Calculated properties

At the r2SCAN+rVV10 level, BaMgSbH [P3m1, no. 156] shows a volume of 25.3 Å³/atom.

At the r2SCAN level, BaAl2 [P4/nmm, no. 129] shows a volume of 29.3 Å³/atom.

At the r2SCAN+rVV10 level, La2NiSb4 [P-4m2, no. 115] shows a volume of 27.3 Å³/atom.

At the r2SCAN+rVV10 level, Ca3MgNi2 [C2/m] shows a volume of 26.6 Å³/atom.

According to r2SCAN, Y3Pt2Sn4 [C2/m] has a volume of 24.5 Å³/atom.

According to r2SCAN, La3Mg4Pt4 [Immm] has a volume of 22.5 Å³/atom.

According to r2SCAN, MgZrNi2 [Fm-3m, no. 225] has a volume of 15.0 Å³/atom.

At the r2SCAN level, ZrRh5In2 [I4/mmm, no. 139] shows a volume of 15.9 Å³/atom.

At the r2SCAN level, Y6CuS5 [C2/m, no. 12] shows a volume of 21.5 Å³/atom.

According to r2SCAN+rVV10, CsAgBeCl4 [P2_1/m, no. 11] has a volume of 25.0 Å³/atom.

At the r2SCAN level, ZrNiZnAl [F-43m] shows a volume of 15.0 Å³/atom.

According to r2SCAN, Sc6Pd5Al [Cmmm, no. 65] has a volume of 18.2 Å³/atom.

According to r2SCAN, LiPtCd2 [Fm-3m] has a volume of 17.1 Å³/atom.

According to r2SCAN, Y4Co3Ga [Pmm2, no. 25] has a volume of 21.6 Å³/atom.

According to r2SCAN+rVV10, Cs2CrSe3 [Cmcm, no. 63] has a volume of 33.1 Å³/atom.

At the r2SCAN level, AgRhF4 [C2/c] shows a volume of 14.4 Å³/atom.

At the r2SCAN+U level, Li2CuHgF6 [P21/c] shows a volume of 11.5 Å³/atom.

According to r2SCAN, Li8Nb2O9 [P-1, no. 2] has a volume of 9.5 Å³/atom.

At the r2SCAN level, CoRhIrPt [P4mm, no. 99] shows a volume of 13.6 Å³/atom.

At the r2SCAN+rVV10 level, SeI2Cl [P1, no. 1] shows a volume of 38.9 Å³/atom.

At the r2SCAN level, Sr6MgIn5 [Immm, no. 71] shows a volume of 33.8 Å³/atom.

According to r2SCAN, Zr3RhCu2 [P4/mmm] has a volume of 17.4 Å³/atom.

At the r2SCAN+rVV10 level, CsTl2Br2Cl [I4/mmm, no. 139] shows a volume of 37.7 Å³/atom.

According to r2SCAN, Ta6RuRh5 [Immm, no. 71] has a volume of 15.6 Å³/atom.

At the r2SCAN level, Ba4Y3F17 [P1] shows a volume of 14.9 Å³/atom.

According to r2SCAN, LaSc4 [I4/m, no. 87] has a volume of 27.1 Å³/atom.

According to r2SCAN+rVV10, C6H2CdN2O4 [P2_1/c, no. 14] has a volume of 10.8 Å³/atom. When it is measured, the volume is 11.26 Å³/atom (292 K, diffraction).

According to r2SCAN, BaBiAtO6 [P312, no. 149] has a volume of 18.0 Å³/atom.

According to r2SCAN+rVV10, Ba7P3N [Cmcm, no. 63] has a volume of 34.5 Å³/atom.

At the r2SCAN level, Ni4Zn [I4/m, no. 87] shows a volume of 10.9 Å³/atom.

At the r2SCAN level, SrAgZn [Imm2, no. 44] shows a volume of 24.6 Å³/atom.

According to r2SCAN, Ca2NiCu3Ga4 [P-4m2, no. 115] has a volume of 17.1 Å³/atom.